Relaxed structures from a DFT study of Zr on C's site in Si2CN4 (Aea2)

They can include metastable forms and reference structures, such as a clean host or a free molecule. Learned potentials proposed many of the starting structures, and made any amorphous part.

A periodic cell (C11N48Si24Zr, charge -2), relaxed in r2SCAN:
84
Lattice="10.9346 0 0 5.4673 -6.963 -7.2743 5.4673 6.963 -7.2743" pbc="T T T"
C 16.407 -0.001 -14.318
N 19.065 1.115 -12.12
N 13.766 -1.237 -11.895
C 13.63 -0.036 -11.932
N 13.494 1.163 -11.902
C 19.177 -0.011 -11.594
N 19.361 -1.144 -11.27
Si 7.762 -4.003 -9.798
Si 11.486 2.852 -9.771
Si 14.171 4.267 -9.757
Si 13.254 -4.291 -9.667
Si 10.518 -2.8 -9.729
Si 15.932 -2.753 -9.733
Si 16.919 2.944 -9.684
Si 8.762 4.213 -9.745
C 10.976 0.025 -9.556
N 10.965 1.232 -9.644
N 16.186 -1.081 -9.499
C 16.372 0.11 -9.481
N 10.974 -1.177 -9.419
N 16.547 1.305 -9.413
N 11.71 -3.818 -8.974
N 17.205 -3.641 -9.003
N 14.421 -3.151 -8.991
N 9.003 -3.128 -8.968
N 13 3.167 -9.005
N 7.533 3.262 -8.981
N 10.272 3.825 -8.991
N 15.711 3.936 -8.94
N 12.939 0.913 -7.44
Si 13.098 2.615 -7.358
Si 6.053 -4.186 -7.348
Si 11.531 -4.158 -7.309
Si 8.81 -2.792 -7.301
Si 14.275 -2.838 -7.309
Si 7.669 2.884 -7.307
Si 10.436 4.13 -7.305
N 5.531 -5.744 -7.19
C 13.379 -0.176 -7.192
Si 15.656 4.047 -7.192
C 8.227 0.036 -7.092
N 7.98 1.217 -7.123
Zr 14.692 -6.437 -7.049
N 11.105 -5.769 -6.988
N 8.467 -1.147 -7.02
N 10.779 5.77 -7.015
N 13.763 -1.287 -6.902
N 13.1 -3.916 -6.569
N 7.595 -3.778 -6.575
N 10.349 -3.145 -6.555
N 15.805 -3.093 -6.578
N 11.647 3.174 -6.571
N 14.439 3.05 -6.466
N 6.209 3.322 -6.532
N 8.933 3.771 -6.542
N 15.044 5.421 -6.343
Si 14.385 4.297 -5.057
Si 13.192 -4.175 -4.855
Si 7.728 -4.145 -4.903
Si 4.987 -2.784 -4.902
Si 10.46 -2.788 -4.873
Si 6.068 2.841 -4.872
Si 11.57 2.89 -4.873
Si 8.766 4.109 -4.854
C 5.481 0.019 -4.654
N 5.701 1.197 -4.713
N 5.227 -1.157 -4.554
N 10.849 -1.154 -4.633
C 11.024 0.044 -4.629
N 11.219 1.236 -4.585
N 6.219 -3.729 -4.159
N 13.061 3.35 -4.18
N 11.685 -3.761 -4.113
N 3.479 -3.21 -4.128
N 8.971 -3.225 -4.135
N 7.617 3.058 -4.1
N 4.873 3.791 -4.103
N 10.312 3.84 -4.138
N 8.206 -1.087 -2.605
N 2.932 -1.111 -2.265
C 2.789 0.094 -2.316
N 2.656 1.291 -2.327
C 8.507 -0.164 -1.739
N 8.23 1.16 -1.734

A periodic cell (C11N48Si24Zr, charge -3, atomic moments summing to 0.6 μB), relaxed in r2SCAN with forces of up to 0.24 eV/Å left:
84
Lattice="10.9346 0 0 5.4673 -6.963 -7.2743 5.4673 6.963 -7.2743" pbc="T T T"
C 16.436 -0.048 -14.308
N 13.704 -0.991 -12.495
N 19.209 -1.204 -11.772
C 19.121 0.002 -11.831
N 19.014 1.208 -11.823
C 13.698 -0.04 -11.544
N 13.571 1.19 -11.42
Si 14.142 4.07 -9.757
Si 13.133 -4.141 -9.725
Si 10.389 -2.866 -9.709
Si 15.85 -2.818 -9.652
Si 11.428 2.791 -9.702
Si 16.883 2.829 -9.684
Si 7.632 -4.279 -9.608
N 10.892 -1.251 -9.569
Si 8.664 4.268 -9.629
C 10.968 -0.046 -9.507
N 16.596 1.172 -9.456
C 16.389 -0.01 -9.415
N 11.037 1.154 -9.383
N 16.214 -1.201 -9.302
N 11.61 -3.839 -8.944
N 17.05 -3.787 -8.883
N 8.876 -3.189 -8.946
N 14.323 -3.183 -8.926
N 7.469 3.175 -8.944
N 12.917 3.181 -8.912
N 15.626 3.723 -8.944
N 10.2 3.75 -8.944
N 8.989 -0.913 -7.363
Si 11.457 -4.172 -7.257
Si 8.816 -2.619 -7.304
Si 7.598 2.833 -7.269
Si 10.39 4.096 -7.284
Si 15.872 4.293 -7.297
Si 14.179 -2.832 -7.246
C 8.43 0.139 -7.173
Si 13.13 2.839 -7.245
N 5.485 5.839 -7.23
Zr 7.162 6.766 -7.231
Si 6.166 -3.942 -7.141
N 11.099 -5.811 -6.979
N 13.754 -1.2 -7.022
C 13.651 0.004 -7.027
N 13.546 1.207 -6.988
N 10.847 5.716 -7.023
N 7.89 1.196 -6.949
N 12.968 -3.812 -6.499
N 10.258 -3.195 -6.523
N 15.661 -3.185 -6.481
N 11.593 3.139 -6.486
N 6.091 3.179 -6.524
N 8.874 3.746 -6.539
N 14.321 3.847 -6.51
N 7.477 -3.064 -6.426
N 6.625 -5.366 -6.339
Si 7.516 -4.333 -5.035
Si 5.984 2.844 -4.858
Si 8.671 4.312 -4.914
Si 13.128 -4.115 -4.801
Si 10.322 -2.859 -4.829
Si 4.905 -2.797 -4.804
Si 11.396 2.821 -4.798
Si 14.136 4.12 -4.818
N 5.318 -1.164 -4.621
N 10.701 -1.196 -4.602
C 5.498 0.024 -4.582
C 10.822 0.004 -4.585
N 5.756 1.205 -4.523
N 10.9 1.216 -4.537
N 6.101 -3.78 -4.07
N 11.59 -3.79 -4.09
N 8.828 -3.263 -4.132
N 3.361 -3.083 -4.057
N 7.477 3.329 -4.09
N 4.721 3.737 -4.097
N 10.198 3.896 -4.09
N 12.934 3.113 -4.045
C 2.847 0.02 -2.583
N 8.29 -1.224 -2.257
C 8.187 -0.024 -2.291
N 8.077 1.186 -2.286
N 2.804 -1.133 -1.816
N 2.343 1.058 -1.845

A periodic cell (C11N48Si24Zr, charge -3, atomic moments summing to 0.6 μB), relaxed in r2SCAN with forces of up to 0.23 eV/Å left:
84
Lattice="10.9346 0 0 5.4673 -6.963 -7.2743 5.4673 6.963 -7.2743" pbc="T T T"
C 16.432 -0.032 -14.308
Zr 12.146 0.136 -14.284
C 13.523 -0.159 -12.314
N 13.255 1.094 -12.268
C 19.107 -0.082 -11.851
N 19.219 -1.286 -11.804
N 18.949 1.116 -11.812
N 14.007 -1.12 -11.63
Si 13.169 -4.171 -9.697
Si 10.408 -2.882 -9.705
Si 15.864 -2.759 -9.698
Si 11.412 2.812 -9.705
Si 16.957 2.862 -9.661
Si 14.179 4.062 -9.691
Si 8.712 4.336 -9.72
Si 7.634 -4.284 -9.598
N 10.773 -1.234 -9.495
C 10.915 -0.035 -9.506
N 11.051 1.165 -9.451
N 16.053 -1.096 -9.433
C 16.405 0.053 -9.437
N 16.76 1.204 -9.377
N 11.653 -3.812 -8.933
N 17.131 -3.564 -8.938
N 8.921 -3.26 -8.939
N 14.364 -3.197 -8.938
N 12.933 3.137 -8.929
N 7.502 3.328 -8.927
N 15.667 3.714 -8.917
N 10.219 3.792 -8.936
Si 11.48 -4.175 -7.258
Si 5.894 -3.961 -7.264
Si 8.754 -2.79 -7.294
Si 14.153 -2.801 -7.268
Si 13.101 2.777 -7.252
Si 7.676 2.87 -7.279
Si 10.39 4.129 -7.26
N 8.551 -1.111 -7.176
C 8.393 0.084 -7.175
Si 15.899 4.127 -7.208
N 13.424 -1.265 -7.141
C 13.462 -0.06 -7.104
N 8.284 1.284 -7.139
N 11.061 -5.794 -7.007
N 13.466 1.142 -7.021
N 10.89 5.729 -6.993
N 5.289 -5.423 -6.933
N 5.472 5.598 -6.803
N 13.004 -3.862 -6.507
N 7.46 -3.555 -6.506
N 10.257 -3.207 -6.51
N 15.695 -2.794 -6.538
N 6.129 2.935 -6.534
N 11.579 3.117 -6.497
N 14.332 3.685 -6.501
N 8.861 3.87 -6.498
Si 7.595 -4.197 -4.919
Si 13.17 -4.2 -4.822
Si 10.374 -2.898 -4.822
Si 4.92 -2.767 -4.834
Si 6.029 2.766 -4.839
Si 11.464 2.764 -4.803
Si 14.188 4.051 -4.829
Si 8.745 4.221 -4.807
C 10.852 -0.056 -4.577
N 11.026 1.137 -4.573
N 10.639 -1.244 -4.542
N 5.426 -1.215 -4.396
C 5.545 -0.021 -4.425
N 5.712 1.172 -4.376
N 6.121 -3.793 -4.099
N 11.638 -3.81 -4.086
N 8.876 -3.338 -4.081
N 3.425 -3.201 -4.093
N 12.997 3.039 -4.06
N 7.532 3.196 -4.091
N 4.784 3.716 -4.097
N 10.264 3.774 -4.086
N 3.039 -0.964 -2.524
N 8.313 -1.254 -2.251
C 8.199 -0.052 -2.241
N 8.06 1.148 -2.212
N 2.234 1.119 -1.685
C 2.44 -0.216 -1.615

A periodic cell (C11N48Si24Zr, charge -4), relaxed in r2SCAN with forces of up to 0.16 eV/Å left:
84
Lattice="10.9346 0 0 5.4673 -6.963 -7.2743 5.4673 6.963 -7.2743" pbc="T T T"
C 16.437 -0.041 -14.297
C 19.296 -0.055 -12.438
N 13.737 -1.194 -11.858
C 13.591 0 -11.919
N 13.454 1.195 -11.905
N 19.23 -1.226 -11.786
N 18.95 1.065 -11.786
N 15.758 -3.033 -11.372
Si 13.315 -4.273 -9.695
Si 7.662 -4.115 -9.667
Si 10.491 -2.896 -9.694
Si 15.871 -2.726 -9.683
Si 11.493 2.825 -9.695
Si 16.992 2.811 -9.707
Si 8.749 4.159 -9.682
Si 14.292 4.182 -9.693
C 11.038 -0.049 -9.488
N 11.205 1.151 -9.486
N 10.9 -1.25 -9.425
N 15.958 -1.07 -9.367
C 16.428 0.038 -9.434
N 16.871 1.151 -9.418
N 11.722 -3.904 -8.951
N 17.161 -3.552 -8.914
N 8.981 -3.251 -8.918
N 14.383 -3.155 -8.908
N 7.522 3.257 -8.905
N 12.959 3.305 -8.919
N 15.691 3.556 -8.909
N 10.243 3.726 -8.91
Zr 14.913 -6.897 -7.322
Si 5.93 -4.029 -7.25
Si 8.797 -2.831 -7.258
N 13.463 1.128 -7.282
Si 7.693 2.824 -7.255
Si 13.116 2.789 -7.264
Si 11.518 -4.167 -7.245
Si 14.198 -2.805 -7.233
Si 10.435 4.081 -7.226
Si 15.885 4.063 -7.238
N 8.418 -1.184 -7.086
C 13.516 -0.062 -7.127
C 8.323 0.017 -7.113
N 8.234 1.22 -7.092
N 11.051 -5.797 -6.987
N 16.159 -5.466 -7.036
N 13.548 -1.257 -6.954
N 5.291 5.636 -7.034
N 10.873 5.717 -7.027
N 13.048 -3.88 -6.519
N 7.521 -3.721 -6.52
N 10.317 -3.147 -6.489
N 15.762 -2.842 -6.497
N 6.173 3.009 -6.496
N 11.592 3.054 -6.463
N 14.369 3.594 -6.469
N 8.896 3.811 -6.496
Si 7.655 -4.125 -4.862
Si 13.184 -4.314 -4.817
Si 4.913 -2.773 -4.798
Si 10.423 -2.703 -4.775
Si 6.047 2.791 -4.81
Si 8.752 4.168 -4.818
Si 14.167 4.162 -4.831
Si 11.386 2.674 -4.727
N 5.774 1.152 -4.456
N 10.595 -1.09 -4.438
C 5.512 -0.02 -4.401
N 5.259 -1.192 -4.269
N 10.728 1.237 -4.253
N 6.148 -3.764 -4.094
N 11.658 -3.748 -4.095
N 3.418 -3.209 -4.071
N 8.887 -3.232 -4.089
N 12.98 3.064 -4.081
N 7.564 3.168 -4.076
N 4.796 3.715 -4.077
C 10.217 0.066 -3.949
C 9.045 0.045 -2.769
N 8.52 1.162 -2.267
N 8.741 -1.1 -2.151
N 3.002 -1.153 -2.141
C 2.709 0.02 -2.11
N 2.449 1.196 -2.03

A periodic cell (C11N48Si24Zr, charge -4, atomic moments summing to 1.1 μB), relaxed in r2SCAN with forces of up to 0.22 eV/Å left:
84
Lattice="10.9346 0 0 5.4673 -6.963 -7.2743 5.4673 6.963 -7.2743" pbc="T T T"
C 16.443 -0.04 -14.291
C 19.246 -0.063 -12.296
N 13.712 -1.2 -11.862
C 13.57 -0.006 -11.926
N 13.432 1.188 -11.918
N 19.265 -1.26 -11.84
N 18.985 1.1 -11.828
N 15.757 -3.016 -11.372
Si 13.332 -4.305 -9.691
Si 7.651 -4.112 -9.659
Si 10.496 -2.905 -9.688
Si 15.856 -2.726 -9.684
Si 11.493 2.828 -9.692
Si 16.988 2.808 -9.708
Si 8.748 4.171 -9.677
Si 14.276 4.201 -9.698
C 11.025 -0.048 -9.495
N 16.945 1.131 -9.461
N 11.183 1.153 -9.49
N 10.879 -1.249 -9.444
N 15.971 -1.064 -9.366
C 16.461 0.033 -9.449
N 11.719 -3.906 -8.945
N 17.152 -3.542 -8.913
N 8.975 -3.236 -8.923
N 14.366 -3.122 -8.91
N 7.52 3.265 -8.908
N 12.958 3.279 -8.918
N 15.68 3.521 -8.915
N 10.241 3.733 -8.911
Si 5.935 -4.019 -7.251
Si 8.801 -2.822 -7.253
Si 7.694 2.832 -7.254
Si 13.102 2.779 -7.266
Si 15.878 4.056 -7.261
Si 11.514 -4.163 -7.245
Si 14.196 -2.794 -7.238
N 13.454 1.123 -7.249
Si 10.437 4.08 -7.223
N 8.416 -1.176 -7.091
C 13.504 -0.067 -7.097
C 8.323 0.026 -7.11
N 8.23 1.228 -7.102
N 16.183 5.634 -7.057
N 11.073 -5.798 -6.963
N 16.175 -5.462 -7.038
N 10.877 5.719 -7.019
N 13.537 -1.261 -6.925
N 13.055 -3.886 -6.515
N 7.523 -3.715 -6.522
N 10.323 -3.141 -6.492
N 15.758 -2.845 -6.496
N 6.171 3.02 -6.5
N 11.591 3.059 -6.46
N 14.366 3.582 -6.472
N 8.895 3.82 -6.5
Si 7.662 -4.124 -4.863
Si 13.168 -4.248 -4.822
Si 4.924 -2.769 -4.798
Si 10.42 -2.676 -4.761
Si 6.062 2.787 -4.813
Si 14.183 4.085 -4.84
Si 8.749 4.165 -4.816
Si 11.358 2.643 -4.72
N 5.755 1.156 -4.467
N 10.646 -1.115 -4.352
C 5.51 -0.018 -4.408
N 5.261 -1.191 -4.273
N 10.723 1.232 -4.26
N 6.149 -3.768 -4.095
N 11.653 -3.777 -4.103
N 3.424 -3.21 -4.068
N 8.892 -3.248 -4.09
N 12.975 3.077 -4.073
N 7.57 3.157 -4.075
N 4.801 3.712 -4.08
C 10.192 0.057 -3.864
C 9.099 0.041 -2.813
N 3.011 -1.139 -2.155
N 8.689 -1.114 -2.156
N 8.584 1.183 -2.206
C 2.705 0.029 -2.115
N 2.439 1.201 -2.017
Zr 9.473 0.095 -0.204

A periodic cell (C11N48Si24Zr, charge -3, atomic moments summing to 0.6 μB), relaxed in r2SCAN with forces of up to 0.25 eV/Å left:
84
Lattice="10.9346 0 0 5.4673 -6.963 -7.2743 5.4673 6.963 -7.2743" pbc="T T T"
C 16.447 -0.045 -14.293
C 19.23 -0.063 -12.277
N 13.729 -1.197 -11.854
C 13.592 -0.002 -11.913
N 13.462 1.193 -11.899
N 19.237 -1.263 -11.83
N 18.956 1.099 -11.816
N 15.765 -3.027 -11.376
Si 13.319 -4.273 -9.696
Si 7.661 -4.122 -9.655
Si 10.497 -2.897 -9.685
Si 15.868 -2.724 -9.686
Si 11.498 2.826 -9.696
Si 16.994 2.819 -9.701
Si 8.758 4.165 -9.676
Si 14.294 4.182 -9.693
C 11.04 -0.047 -9.488
C 16.443 0.04 -9.456
N 16.908 1.147 -9.469
N 11.203 1.153 -9.485
N 10.89 -1.248 -9.435
N 15.969 -1.065 -9.375
N 11.725 -3.906 -8.948
N 17.161 -3.544 -8.916
N 8.98 -3.244 -8.922
N 14.384 -3.153 -8.91
N 7.528 3.259 -8.907
N 12.965 3.305 -8.917
N 15.695 3.557 -8.902
N 10.25 3.728 -8.911
Si 5.93 -4.025 -7.258
Si 8.791 -2.831 -7.258
N 13.456 1.118 -7.277
Si 7.7 2.826 -7.254
Si 13.108 2.774 -7.268
Si 11.515 -4.17 -7.245
Si 14.204 -2.802 -7.238
Si 10.44 4.079 -7.227
Si 15.88 4.061 -7.236
N 16.131 -5.465 -7.077
N 8.409 -1.186 -7.081
C 13.509 -0.072 -7.124
C 8.315 0.016 -7.106
N 8.223 1.219 -7.091
N 11.076 -5.803 -6.97
N 13.54 -1.267 -6.952
N 10.892 5.713 -7.021
N 16.152 5.651 -7.012
N 13.057 -3.89 -6.518
N 7.518 -3.734 -6.524
N 10.316 -3.15 -6.494
N 15.764 -2.852 -6.497
N 6.18 3.032 -6.496
N 11.594 3.052 -6.46
N 14.367 3.576 -6.465
N 8.901 3.814 -6.497
Si 7.66 -4.13 -4.863
Si 13.169 -4.241 -4.821
Si 4.928 -2.767 -4.8
Si 10.414 -2.695 -4.782
Si 6.056 2.79 -4.812
Si 14.184 4.087 -4.832
Si 8.755 4.17 -4.819
Si 11.378 2.67 -4.729
N 5.76 1.158 -4.463
N 10.599 -1.09 -4.433
C 5.509 -0.016 -4.407
N 5.265 -1.19 -4.271
N 10.725 1.237 -4.25
N 6.151 -3.77 -4.097
N 11.657 -3.74 -4.094
N 3.43 -3.213 -4.069
N 8.888 -3.229 -4.088
N 12.976 3.066 -4.072
N 7.57 3.164 -4.075
N 4.801 3.719 -4.076
C 10.218 0.066 -3.949
C 9.051 0.047 -2.773
N 8.522 1.158 -2.257
N 3.009 -1.148 -2.152
N 8.759 -1.096 -2.145
C 2.708 0.021 -2.109
N 2.435 1.193 -2.013
Zr 9.425 0.09 -0.101

A periodic cell (C11N48Si24Zr, charge -3, atomic moments summing to 0.6 μB), relaxed in r2SCAN with forces of up to 0.42 eV/Å left:
84
Lattice="10.9346 0 0 5.4673 -6.963 -7.2743 5.4673 6.963 -7.2743" pbc="T T T"
C 16.389 0.03 -14.337
N 19.082 1.053 -12.335
N 13.764 -1.235 -11.874
C 13.635 -0.033 -11.921
N 13.51 1.168 -11.896
N 19.279 -1.166 -11.374
C 19.097 0.066 -11.416
Si 7.753 -4.017 -9.802
Si 11.482 2.861 -9.769
Si 8.75 4.19 -9.758
Si 14.176 4.283 -9.76
Si 13.248 -4.306 -9.652
Si 10.497 -2.797 -9.745
Si 15.927 -2.759 -9.729
Si 16.92 2.914 -9.688
N 10.989 1.239 -9.621
N 16.184 -1.089 -9.504
C 10.958 0.033 -9.55
C 16.364 0.101 -9.464
N 10.934 -1.169 -9.418
N 16.5 1.299 -9.355
N 11.7 -3.798 -8.986
N 17.198 -3.647 -9.002
N 8.997 -3.15 -8.966
N 14.411 -3.148 -8.994
N 7.531 3.245 -8.98
N 12.991 3.193 -9.006
N 10.264 3.83 -8.989
N 15.722 3.934 -8.959
N 12.95 0.955 -7.405
Si 13.082 2.661 -7.357
Si 6.056 -4.205 -7.347
Si 11.524 -4.126 -7.319
Si 8.799 -2.798 -7.305
Si 14.276 -2.819 -7.312
Si 7.677 2.87 -7.308
Si 10.419 4.157 -7.303
N 5.614 -5.771 -7.191
C 13.443 -0.122 -7.198
Si 15.712 4.044 -7.208
C 8.251 0.034 -7.099
N 8.045 1.222 -7.11
Zr 14.787 -6.548 -6.968
N 11.056 -5.735 -7.024
N 8.456 -1.154 -7.035
N 13.901 -1.212 -6.951
N 10.768 5.797 -7.03
N 7.59 -3.766 -6.563
N 13.044 -3.79 -6.567
N 10.329 -3.135 -6.556
N 15.795 -3.125 -6.577
N 11.625 3.194 -6.573
N 6.206 3.243 -6.532
N 14.403 3.174 -6.492
N 8.912 3.798 -6.54
N 15.268 5.428 -6.335
Si 14.387 4.394 -5.053
Si 13.2 -4.252 -4.899
Si 7.728 -4.139 -4.897
Si 4.964 -2.813 -4.904
Si 10.479 -2.81 -4.871
Si 6.063 2.821 -4.858
Si 11.57 2.884 -4.874
Si 8.761 4.106 -4.843
N 5.68 1.179 -4.682
N 5.21 -1.179 -4.559
N 10.882 -1.176 -4.619
C 5.463 -0.002 -4.641
C 11.02 0.028 -4.636
N 11.176 1.226 -4.616
N 6.215 -3.731 -4.158
N 13.061 3.295 -4.18
N 11.684 -3.814 -4.117
N 3.466 -3.249 -4.129
N 8.975 -3.219 -4.136
N 7.616 3.048 -4.095
N 4.871 3.79 -4.115
N 10.309 3.832 -4.134
N 8.219 -1.068 -2.595
N 2.908 -1.134 -2.285
C 2.772 0.074 -2.313
N 2.647 1.271 -2.305
C 8.495 -0.163 -1.688
N 8.223 1.164 -1.692

A periodic cell (C11N48Si24Zr, charge -1, atomic moments summing to 0.6 μB), relaxed in r2SCAN with forces of up to 0.47 eV/Å left:
84
Lattice="10.9346 0 0 5.4673 -6.963 -7.2743 5.4673 6.963 -7.2743" pbc="T T T"
C 16.416 -0.009 -14.32
N 19.121 1.124 -12.133
N 13.768 -1.239 -11.895
C 13.635 -0.038 -11.933
N 13.499 1.16 -11.903
C 19.197 -0.005 -11.599
N 19.354 -1.142 -11.281
Si 7.763 -4.01 -9.793
Si 11.479 2.839 -9.776
Si 14.189 4.18 -9.761
Si 13.242 -4.223 -9.678
Si 10.508 -2.792 -9.735
Si 15.937 -2.748 -9.735
Si 16.94 2.931 -9.692
Si 8.769 4.218 -9.744
N 10.964 1.224 -9.645
N 16.191 -1.083 -9.498
C 10.978 0.019 -9.55
C 16.373 0.108 -9.481
N 10.979 -1.183 -9.407
N 16.54 1.305 -9.414
N 11.705 -3.821 -8.978
N 17.197 -3.655 -9.005
N 14.427 -3.156 -8.98
N 9.001 -3.128 -8.969
N 12.999 3.155 -9.003
N 7.543 3.259 -8.986
N 10.281 3.825 -8.995
N 15.723 3.938 -8.957
N 12.951 0.917 -7.421
Si 6.05 -4.165 -7.345
Si 11.532 -4.161 -7.306
Si 8.808 -2.79 -7.303
Si 14.28 -2.827 -7.297
Si 13.096 2.611 -7.349
Si 7.673 2.878 -7.312
Si 10.436 4.124 -7.308
N 5.463 -5.715 -7.167
C 13.377 -0.177 -7.173
Si 15.678 4.047 -7.206
C 8.222 0.032 -7.084
N 7.972 1.213 -7.113
Zr 14.668 -6.446 -6.994
N 11.132 -5.778 -6.995
N 8.461 -1.152 -7.006
N 10.788 5.763 -7.02
N 13.74 -1.294 -6.883
N 13.114 -3.933 -6.581
N 7.595 -3.789 -6.58
N 10.349 -3.15 -6.558
N 15.814 -3.073 -6.576
N 11.65 3.176 -6.57
N 14.437 3.091 -6.475
N 6.213 3.329 -6.535
N 8.933 3.77 -6.546
N 15.026 5.429 -6.386
Si 14.375 4.29 -5.048
Si 7.724 -4.156 -4.909
Si 13.204 -4.169 -4.86
Si 4.992 -2.77 -4.897
Si 10.47 -2.791 -4.879
Si 6.068 2.847 -4.878
Si 11.567 2.883 -4.874
Si 8.776 4.115 -4.863
N 5.693 1.21 -4.703
N 10.83 -1.157 -4.605
C 5.482 0.029 -4.642
C 11.023 0.039 -4.617
N 11.22 1.231 -4.576
N 5.256 -1.151 -4.524
N 6.221 -3.729 -4.161
N 13.058 3.343 -4.178
N 11.692 -3.771 -4.123
N 3.482 -3.197 -4.131
N 8.973 -3.233 -4.142
N 7.62 3.067 -4.1
N 4.879 3.809 -4.116
N 10.314 3.837 -4.136
N 8.206 -1.152 -2.541
N 2.933 -1.111 -2.251
C 2.79 0.093 -2.302
N 2.652 1.289 -2.311
C 8.384 -0.097 -1.892
N 8.228 1.174 -1.754

A periodic cell (C11N48Si24Zr, charge +1, atomic moments summing to 0.7 μB), relaxed in r2SCAN with forces of up to 0.14 eV/Å left:
84
Lattice="10.9346 0 0 5.4673 -6.963 -7.2743 5.4673 6.963 -7.2743" pbc="T T T"
C 16.488 -0.09 -14.239
C 13.623 -0.025 -11.912
N 13.488 1.17 -11.948
N 13.759 -1.222 -11.82
C 19.156 -0.006 -11.761
N 19.289 -1.208 -11.706
N 19.009 1.191 -11.738
Si 15.855 -2.735 -9.662
Si 11.468 2.722 -9.668
Si 16.95 2.862 -9.674
Si 14.152 4.051 -9.7
Si 7.637 -4.17 -9.618
Si 13.216 -4.184 -9.642
Si 10.459 -2.922 -9.635
Si 8.789 4.131 -9.639
N 11.15 1.076 -9.456
N 16.183 -1.122 -9.371
C 10.99 -0.119 -9.404
C 16.416 0.059 -9.412
N 16.653 1.236 -9.389
N 10.838 -1.313 -9.289
N 11.669 -3.954 -8.912
N 17.063 -3.713 -8.901
N 8.939 -3.328 -8.894
N 14.365 -3.147 -8.889
N 12.967 3.123 -8.887
N 7.495 3.292 -8.896
N 10.26 3.677 -8.882
N 15.659 3.746 -8.942
N 16.262 5.822 -7.662
Si 8.787 -2.811 -7.252
Si 15.876 4.205 -7.275
Si 11.519 -4.232 -7.209
Si 5.952 -3.937 -7.156
Si 14.168 -2.745 -7.213
Si 13.182 2.812 -7.196
Si 7.663 2.855 -7.235
Si 10.444 4.058 -7.211
N 8.511 -1.149 -7.125
C 8.241 0.027 -7.1
N 13.547 -1.183 -7.019
C 13.621 0.021 -6.992
N 7.976 1.204 -7.035
N 10.89 5.674 -6.985
N 11.16 -5.854 -6.896
N 5.398 -5.502 -6.934
N 13.679 1.225 -6.902
N 13.038 -3.833 -6.477
N 7.507 -3.653 -6.477
N 10.289 -3.23 -6.502
N 15.723 -2.86 -6.461
N 6.167 3.268 -6.47
N 8.918 3.759 -6.47
N 14.36 3.864 -6.47
N 11.636 3.059 -6.441
Si 7.649 -4.161 -4.849
Si 13.185 -4.155 -4.794
Si 10.41 -2.861 -4.834
Si 4.961 -2.737 -4.753
Si 6.021 2.83 -4.814
Si 11.473 2.786 -4.75
Si 8.741 4.138 -4.803
Si 14.218 4.147 -4.77
N 10.704 -1.182 -4.622
N 5.63 1.205 -4.594
C 5.501 0.015 -4.476
C 10.876 -0.001 -4.507
N 5.377 -1.17 -4.279
N 11.018 1.189 -4.246
N 6.152 -3.802 -4.058
N 11.659 -3.754 -4.069
N 8.9 -3.241 -4.085
N 10.271 3.823 -4.055
N 3.437 -3.142 -4.043
N 7.557 3.115 -4.046
N 13.019 3.103 -4.032
N 4.809 3.775 -4.043
N 8.202 -1.242 -2.298
C 8.236 -0.051 -2.226
N 3.129 -1.128 -2.096
C 2.655 -0.037 -2.066
N 8.441 1.166 -2.064
N 2.075 1.06 -1.971
Zr 10.756 0.639 -1.312

A periodic cell (C11N48Si24Zr, charge +1, atomic moments summing to 0.7 μB), relaxed in r2SCAN with forces of up to 0.29 eV/Å left:
84
Lattice="10.9346 0 0 5.4673 -6.963 -7.2743 5.4673 6.963 -7.2743" pbc="T T T"
C 16.482 -0.094 -14.282
N 13.504 1.175 -11.96
N 13.769 -1.22 -11.879
C 13.634 -0.022 -11.948
C 19.14 -0.015 -11.791
N 18.97 1.179 -11.774
N 19.29 -1.214 -11.729
Si 7.634 -4.181 -9.659
Si 13.212 -4.172 -9.683
Si 10.452 -2.923 -9.671
Si 15.865 -2.742 -9.7
Si 11.469 2.722 -9.702
Si 16.931 2.857 -9.711
Si 8.78 4.115 -9.677
Si 14.151 4.064 -9.734
C 16.413 0.051 -9.454
N 11.17 1.073 -9.486
N 16.255 -1.142 -9.415
C 10.996 -0.12 -9.438
N 16.576 1.241 -9.429
N 10.828 -1.313 -9.328
N 15.658 3.763 -8.978
N 11.668 -3.946 -8.948
N 17.057 -3.741 -8.937
N 8.932 -3.336 -8.933
N 14.367 -3.139 -8.927
N 12.966 3.132 -8.923
N 7.487 3.269 -8.935
N 10.251 3.665 -8.917
N 16.275 5.815 -7.68
Si 8.783 -2.824 -7.289
Si 7.648 2.838 -7.27
Si 15.871 4.209 -7.309
Si 11.52 -4.236 -7.247
Si 5.948 -3.94 -7.184
Si 14.17 -2.742 -7.247
N 8.504 -1.164 -7.16
Si 13.178 2.814 -7.233
Si 10.435 4.052 -7.248
C 8.221 0.01 -7.138
N 7.942 1.184 -7.074
N 5.389 -5.494 -6.962
N 13.56 -1.178 -7.044
C 13.63 0.026 -7.024
N 10.868 5.672 -7.031
N 11.168 -5.86 -6.937
N 13.684 1.23 -6.94
N 13.038 -3.832 -6.513
N 7.509 -3.673 -6.515
N 10.285 -3.24 -6.541
N 15.722 -2.86 -6.493
N 11.632 3.059 -6.479
N 6.154 3.261 -6.509
N 8.91 3.739 -6.511
N 14.359 3.863 -6.509
Si 7.652 -4.161 -4.881
Si 10.404 -2.86 -4.876
Si 6.02 2.825 -4.853
Si 13.172 -4.161 -4.83
Si 4.955 -2.744 -4.784
Si 11.471 2.783 -4.79
Si 8.74 4.135 -4.847
Si 14.217 4.143 -4.81
N 10.708 -1.182 -4.68
C 10.872 -0.001 -4.553
N 5.649 1.196 -4.641
C 5.498 0.01 -4.515
N 5.353 -1.173 -4.309
N 11.008 1.188 -4.284
N 6.154 -3.803 -4.092
N 11.648 -3.75 -4.103
N 3.432 -3.162 -4.078
N 8.895 -3.228 -4.121
N 7.55 3.128 -4.084
N 13.017 3.1 -4.072
N 4.805 3.764 -4.079
N 10.268 3.82 -4.094
N 8.193 -1.229 -2.336
C 8.228 -0.038 -2.265
N 3.122 -1.142 -2.139
C 2.65 -0.051 -2.103
N 8.437 1.179 -2.105
N 2.076 1.05 -2.007
Zr 10.752 0.632 -1.336
